Simulation summary

Calculations on Ti₂Ga₂Zn₂O₉ (C2/m) (non-spin-polarized) with r2SCAN+U yield a density of 5.20 g/cm3.
With G0W0 from r2SCAN, we obtain for Ba4GaSn3 (Pmm2) a G0W0 electron lifetime at 2 eV of 4.3 fs, an electron λ_inel (2 eV, G₀W₀) of 2.0 nm, an electron λ_inel (5 eV, G₀W₀) of 0.7 nm, a G0W0 quasiparticle lifetime of holes 2 eV below the Fermi level of 2.9 fs and a hole λ_inel (2 eV, G₀W₀) of 1.0 nm.
With r2SCAN, we obtain for Ru₂CaO₆ (P3̄1m) a density of 4.93 g/cm3, an energy relative to competing phases of -43 meV/atom and an atomisation energy per atom of 5.18 eV/atom.
With HSE06, we obtain for beta-trisilicon tetranitride a computed Eg^dir of 6.03 eV, a density of 3.21 g/cm3 and an energy relative to competing phases of -511 meV/atom. In experiments on it, the density is 3200 kg/m³ (β). In experiments on Si3N4 (cubic spinel, Fd-3m), the band gap is 4.8 eV (powder, soft X-ray absorption and emission spectroscopy).
Calculations on Sc3PdCu8 (R-3m) (spin-orbit: if heavy) with r2SCAN yield a 300 K resistivity of 8-nm-wide square nanowires from r2SCAN, corrected for spin-orbit interaction where applicable of 31.0 μΩ·cm.
With r2SCAN, we obtain for InPd₃Er₂ (P3̄m1) a formation enthalpy of -0.92 eV/atom.
Calculations on wurtsalt ZrZnN₂ (temperature: 300, mass of: N, mass: 1.0) with Boltzmann equation in the hybrid HSE06, with N's mass set to 1 yield a wave-like tunneling fraction of κL at 300 K from the HSE06 Boltzmann transport equation with one element's atomic mass altered of 0.77 %, a four-phonon scattering fraction for heat-carrying phonons at 300 K (BTE, HSE06, one element's mass changed) of 7.8 %, a phonon mean free path at 50% cumulative lattice thermal conductivity at 300 K (BTE, HSE06, one element's mass changed) of 32.1 nm, a lattice thermal conductivity along the a axis at 300 K from the Boltzmann transport equation using HSE06, with the mass of one element altered of 12.99 W m-1 K-1, a lattice thermal conductivity along the b axis at 300 K from the Boltzmann transport equation in HSE06 with the atomic mass of one element changed of 12.99 W m-1 K-1 and a κph parallel to c at 300 K from the Peierls–Boltzmann equation at the HSE06 level, with one element assigned a different mass of 11.30 W m-1 K-1.
With r2SCAN, of the electrons alone, at long wavelengths, we obtain for GeCl (R-3m) an optical birefringence of 1.293 and a refractive index (RI) of 2.810.
Calculations on the (211) surface of YFe4Al (F-43m) with r2SCAN yield a surface energy per unit area of 1.74 J/m^2.
Calculations on Sc5Sb4Se (R-3m) with r2SCAN+rVV10 yield a formation enthalpy of -1.27 eV/atom.
Calculations on Cd₄Y (Imma) with r2SCAN+rVV10 yield an atomic volume of 22.7 Å³ per atom.
With phonons alone in r2SCAN, at 300 K, we obtain for CuBa₂GeSi₂ (Pmm2) (spin-orbit: if heavy) an electron-phonon resistivity ρe-ph at T = 300 K of 81.89 μΩ·cm and an electron MFP at 300 K of 4.0 nm.
Calculations on Mo₂TeSe₃ (P3m1) with HSE06+D3 yield a net spin moment of 0.00 μ_B/atom.
Calculations on Zn₃NdP₃ (P6₃/mmc) with HSE06 (remark: without LO-TO splitting) yield an ω_max(Γ) of 354 cm^-1.
With HSE06, we obtain for Sn₅Te₆ (C2/m) (temperature: 300) (remark: without scattering by electrons; metallic, and in good metals electrons carry most of the heat; the lattice part leaves out scattering by electrons, so may be too high) a HSE06 BTE lattice thermal conductivity κL in the best-conducting direction at 300 K of 1.29 W m-1 K-1, a κL,avg (300 K, isotopically pure, BTE, HSE06) of 1.03 W m-1 K-1, a HSE06 lattice thermal conductivity in the a direction at 300 K from the phonon BTE of 1.10 W m-1 K-1, a κ_lat along the b axis at 300 K from the phonon Boltzmann equation in HSE06 of 0.93 W m-1 K-1 and a HSE06 lattice thermal conductivity κ_lat in the c direction at 300 K from the phonon Boltzmann equation of 1.19 W m-1 K-1.
Calculations on Nb₂Ta₂C₃ (R3̄m) with r2SCAN yield a net spin moment of 0.00 μ_B/atom.